DFT results

[PBE] Mo (space group Im-3m), (110)-oriented surface, 6.6 Å thin film: work function Φ = 4.40 eV [experimental value: work function = 4.95 eV ((110) face)]